Simulation summary

DD-RSH-CAM run on PbPdSe2O6 (space group C2/c), on the lattice of BaPdSe2O6 finished: calculated E_g^dir = 5.171 eV
HSE run on Zn₂Si₂PSb₂As (space group C2), +4.5% biaxial strain in the (001) plane finished: calculated E_g^dir = 0.683 eV, strain-induced change in total energy = 35.85 meV/atom, mean in-plane stress σ_∥ (positive = tensile) = 5.186 GPa
HSE run on Rb₂SrSn₂Se₄ (space group C2/m), on the lattice of Rb2SrSn2S4 finished: calculated E_g^dir = 1.173 eV
GW (G₀W₀@r2SCAN) run on Ge2SeTe, sheet, +3% uniaxial strain along a shortest lattice vector, other dimensions held finished: calculated E_g^dir = 1.343 eV
r²SCAN run on Cu₂TiSe₂Te (space group Imm2) finished: calculated E_g^dir = 0.621 eV
MGGAC run on InSbTe₃ (space group Cmc2₁) finished: calculated E_g^dir = 1.164 eV
LDA run on perovskite MgGeO3 (space group Pnma) finished: calculated E_g^dir = 3.251 eV [expt.: MgGeO3 (Pbca): optical gap 5.68 eV (polycrystal, 295 K, diffuse reflectance)]
HSE run on ZnCdGe₂P₂As₂ (space group C2), +3% shear strain between [010] and [100] finished: calculated E_g^dir = 1.205 eV, reciprocal of the direction-averaged inverse hole effective mass = 0.181 m_0, strain-induced change in total energy = 3.486 meV/atom, shear stress component = 1.647 GPa
HSE06@PBE run on LiF₂H (space group R3̄m) finished: calculated E_g^dir = 10.57 eV
rev-vdW-DF2 run on WMo₂S₄Se₂ (space group P6̄m2) finished: calculated E_g^dir = 0.751 eV
r2SCAN+D3(BJ) run on C₁₂H₈N₂O₄ (space group P1̄), at 2 GPa finished: calculated E_g^dir = 2.632 eV
evGW@r2SCAN run on Cu3NbS4 (space group P-43m), on the lattice of Cu3VS4 (remark: doubtful: the step to a band edge, which was taken from another method's bands, may not hold here) finished: calculated E_g^dir = 3.014 eV
r2SCAN+D3(BJ) run on In₃Al₂BP₆ (space group P3m1), at 6 GPa (remark: doubtful: the gap is so narrow that the bands may be crossed or inverted) finished: calculated E_g^dir = 0.120 eV
rev-vdW-DF2 run on SnPtS3Se (space group Pm) finished: calculated E_g^dir = 0.949 eV
HSE run on InGa₂BP₄ (space group P4̄2m) finished: calculated E_g^dir = 1.546 eV
mBJ run on CaSnTeO₆ (space group P312) finished: calculated E_g^dir = 5.132 eV
HSE run on In3ScO6 (space group R-3) finished: calculated E_g^dir = 3.664 eV
HSE run on LaYScAlO₆ (space group R3) finished: calculated E_g^dir = 6.270 eV
LC-ωPBE run on BaB2HfO6 (space group R-3) finished: calculated E_g^dir = 12.35 eV
HSE06+D3(BJ) run on C₁₀F₈ (space group P2₁/c) finished: calculated E_g^dir = 4.017 eV
ωB97X run on C₂H₆Hg (space group P2₁/c) finished: calculated E_g^dir = 9.854 eV
r2SCAN+rVV10 run on ZrSn₂S₂Se₄ (space group Cm), at 4 GPa finished: calculated E_g^dir = 0.866 eV
DD-PBE0 run on Cs₂TlAlCl₆ (space group Fm3̄m), +0.75% biaxial strain in the (111) plane finished: calculated E_g^dir = 6.452 eV
HSE run on BeCd₄Se₃Te₂ (space group Imm2), on the lattice of BeZn4Se3Te2 finished: calculated E_g^dir = 1.926 eV